Computed values

When CuBO2 (No. 9) is calculated with hybrid DFT (HSE06), the static dielectric constant ε0 is 4.3. We ran HSE06+D3 on In3Se2Cl5 (No. 143) and found that its volume per atom is 25.8 Å³/atom. We ran r²SCAN+rVV10 on BaTl2Sb2 (P-6m2) and found that its magnetization M is 0.00 μ_B/atom. When Tc5Si3 (Pbam) is calculated with DFT (r2SCAN), the volume per atom is 13.3 Å³/atom. We ran r²SCAN+rVV10 on BaSrYSbO6 (No. 216) and found that its volume per atom is 14.5 Å³/atom. We ran r²SCAN+rVV10 on tin(II) iodide (No. 164) and found that its calculated band gap Eg is 1.97 eV. In the lab, SnI2 (C2/m) shows a band gap of 2.4 eV. We ran r²SCAN+rVV10 on Sr2ZnO2I2 (No. 12) and found that its calculated minimum direct band gap is 4.12 eV. We ran DFT (r2SCAN) on AgS (P32) and found that its E_form is -0.04 eV per atom. We ran DFT (r2SCAN) on ZrNbTlC (zirconium niobium thallium carbide) (No. 164) and found that its density ρ is 9.62 g/cm³, its cohesive energy is 6.01 eV per atom and its electronic density of states at the Fermi level N(EF) is 0.28 per eV per atom. We ran r²SCAN, of the electrons alone, at long wavelengths on CoAlO3 (R3c) and found that its refractive index n is 2.591 and its Δn is 0.094. We ran rev-vdW-DF2 on TiBrF3 (Cmc21) and found that its calculated minimum direct band gap is 1.93 eV. When intermetallic Na2Li3Hg2Bi5 (No. 107) is calculated with r²SCAN+rVV10, the width of the spectral range with hyperbolic behavior is 0.17 eV, the chroma is 4, the lightness L* is 87, the CIELAB a* is 2, the b* component in CIE L*a*b* color space is -3 and the minimum plasma energy over polarizations is 1.28 eV. When thallium(I) fluoride (No. 57) is calculated with r²SCAN+rVV10, the density ρ is 9.07 g/cm³, the E_hull (compound itself excluded from the hull) is -239 meV atom⁻¹ and the cohesive energy is 3.51 eV per atom. In experiments on it, the density is 8.36 g/cm³ (293 K) and the cohesive energy is 582 kJ/mol (heats of formation). We ran DFT (r2SCAN) on SrZr4(AsO4)6 (No. 148) and found that its magnetization M is 0.00 μ_B/atom. We ran DFT (r2SCAN) on Zr2TiNbSb2 (P-4m2) and found that its E_hull (compound itself excluded from the hull) is -11 meV atom⁻¹ and its electronic density of states at the Fermi level N(EF) is 0.60 per eV per atom. We ran rev-vdW-DF2 on Na2Tl2OBr2 (No. 139) and found that its volume per atom is 26.8 Å³/atom. We ran r²SCAN+D4 on Cu3I4 (P-43m) and found that its calculated band gap Eg is 0.00 eV. When cotunnite-type stannous chloride (No. 62) is calculated with the Wannier-Mott model (on r²SCAN's masses and permittivity), the Wannier–Mott exciton Rydberg energy Ry* is 0.370 eV and the Wannier-Mott exciton radius is 4.2 Å. We ran phonons alone in PBEsol, at 300 K on Sn4As3 (tin arsenide) (No. 166) and found that its electron λ_mfp(300 K) is 10.2 nm. We ran DFT (r2SCAN) on intermetallic AuSn2 (No. 140) and found that its volume per atom is 23.9 Å³/atom. When AuSn2 (Pbca) is measured, the volume is 23.72 Å³/atom (diffraction). We ran r²SCAN+rVV10 on Mg2GaTe2I3 (No. 156) and found that its volume per atom is 32.8 Å³/atom. When TiNbRu2 (Fm-3m) is calculated with DFT (r2SCAN), the Allen-Dynes logarithmic average frequency ωln calculated with the r2SCAN functional is 16.6 meV, the intrinsic London penetration depth calculated with r²SCAN is 63 nm, the clean-limit coherence length (r2SCAN) is 12 nm, the relative spread of the superconducting gap Δk across the Fermi surface in r2SCAN is 29 % and the λep⟨(ħω)²⟩ with the r²SCAN functional is 416 meV². We ran DFT (r2SCAN) on BaGa2As2 (P21/c) and found that its E_form is -0.81 eV per atom. When Zr2NbC3 (zirconium niobium carbide) (No. 164) is calculated with DFT (r2SCAN), the volume per atom is 12.4 Å³/atom. We ran DFT (r2SCAN) on Ni4IrSnP (P4/mmm) and found that its E_form is -0.31 eV per atom. We ran optB88-vdW on BaRhGe (barium rhodium germanide) (No. 129) and found that its magnetization M is 0.00 μ_B/atom. We ran hybrid DFT (HSE06) on LiAgGe2Te3 (R3m) and found that its calculated band gap Eg is 1.20 eV. When Mg3Ga4Se6S3 (No. 164) is calculated with hybrid DFT (HSE06), the calculated band gap Eg is 1.46 eV. We ran PBEsol, quasi-harmonic to first order on CuGe2P2 (No. 141) and found that its PBEsol thermal pressure coefficient at 300 K is 1.36 MPa/K, its (1/a)(da/dT) at 300 K from PBEsol is 6.9 ppm/K, its CTE along b at 300 K (PBEsol) is 6.9 ppm/K and its c-axis coefficient of thermal expansion αc at 300 K calculated with PBEsol is 2.2 ppm/K. When CsNa2As (cesium sodium arsenide) (No. 225) is calculated with evGW0 from r²SCAN, the minimum direct band gap (evGW0) is 1.92 eV. We ran a calculation of effective masses (r²SCAN on HSE06's structure, without spin-orbit coupling) on Ba2BiSbO6 (No. 148) and found that its avg. mh* is 0.82 m₀, its electron density-of-states effective mass is 0.78 m₀, its minimum directional electron effective mass is 0.37 m₀, its maximum directional electron effective mass is 0.39 m₀, its vertical energy gap from the conduction band edge to the next band up is 2.47 eV and its DOS effective mass md* for holes is 3.02 m₀. We ran r²SCAN+rVV10 on K2Be2TeS4 (No. 12) and found that its magnetization M is 0.00 μ_B/atom.